We ran r2SCAN on LaRh3B (space group Pm-3m) and found that its elastic shear modulus is 69 GPa and its Young's modulus is 184 GPa. When LaCsO2 (space group P-3m1) is calculated with r2SCAN+rVV10, the elastic shear modulus is 11 GPa and the Young's modulus is 29 GPa. We ran r2SCAN+rVV10 on TaTlOI4 (space group C2) and found that its E_f is -1.1 eV/atom. When HgTlF2 (space group I4/mmm) is calculated with r2SCAN+rVV10, the net spin moment is 0.0 μ_B/atom. When CuMg (space group Pm-3m) is calculated with r2SCAN, the density is 4.81 g/cm³, the energy of cohesion is 2.86 eV/atom and the total DOS at the Fermi energy is 0.28 per eV per atom. When La2N (space group R-3m) is calculated with r2SCAN, the cell volume per atom is 27 Å3/atom. We ran PBEsol on TiP2 (space group Pnma) and found that its E_f is -1.0 eV/atom. We ran r2SCAN+U on VBa2Si2O7I (space group P4bm) and found that its largest atom-resolved magnetic moment is 1.51 μ_B, its magnetization is 0.00 T and its E(lowest non-FM order) − E(FM) is -5 meV per magnetic atom. We ran r2SCAN on BiPtBa (space group P-6m2) and found that its density is 9.55 g/cm³, its decomposition energy (negative if stable) is -10 meV/atom, its energy of cohesion is 4.22 eV/atom and its total DOS at the Fermi energy is 0.67 per eV per atom. When Co2CuNaO4 (space group P-3m1) is calculated with r2SCAN, the density is 5.84 g/cm³, the decomposition energy (negative if stable) is 2 meV/atom and the energy of cohesion is 4.57 eV/atom. We ran HSE06 on ordered Ba0.5Sr0.5O (space group R-3m) and found that its calculated min. direct gap is 3.98 eV. When Zr2ThTe6 (space group R-3) is calculated with r2SCAN+rVV10, the net spin moment is 0.0 μ_B/atom. We ran r2SCAN+rVV10 on HfRbO2F (space group Pmma) and found that its density is 7.18 g/cm³, its decomposition energy (negative if stable) is 56 meV/atom and its energy of cohesion is 6.26 eV/atom. When GaOsY (space group Pnma) is calculated with r2SCAN, the E_f is -0.4 eV/atom. We ran r2SCAN+rVV10 on Bi2SrNa2O5 (space group P1) and found that its cell volume per atom is 16 Å3/atom. When LuSCl (space group Pmmn) is calculated with rev-vdW-DF2, the cell volume per atom is 25 Å3/atom. We ran a learned potential, on a structure that the potential relaxed and DFT didn't on BiNiReO6 (space group P-1) and found that its mean atomic volume of the structure optimised with a machine-learned potential and not with DFT is 14.86 Å3/atom, its ΔEf with both energy and relaxation from an ML potential instead of DFT is -1.394 eV/atom and its MLP-predicted formation energy with respect to competing phases for a structure relaxed by the MLP only, without DFT is 48 meV/atom. When GdC4 (space group Immm) is calculated with r2SCAN, the cell volume per atom is 12 Å3/atom. When CrFeSiO5 (space group C2/c) is calculated with PBE+U, the density is 3.94 g/cm³. We ran r2SCAN on Ir4Fe2Mn2B (space group P4/mmm) and found that its net spin moment is 0.0 μ_B/atom. We ran HSE06 on SnRb2As2 (space group Ibam) and found that its calculated min. direct gap is 1.76 eV and its density is 3.94 g/cm³. When PtRh2Nb5 (space group Pmm2) is calculated with PBE, the density is 10.71 g/cm³, the decomposition energy (negative if stable) is 40 meV/atom, the energy of cohesion is 6.87 eV/atom and the total DOS at the Fermi energy is 1.03 per eV per atom. When CrAl3O6 (space group R3) is calculated with r2SCAN, the net spin moment is 0.0 μ_B/atom. We ran r2SCAN+U+rVV10 on Mn2O3 (space group C2/c) and found that its cell volume per atom is 10 Å3/atom. When Mn2O3 (Ia-3) is measured, the volume is 10.43 Å³/atom (diffraction).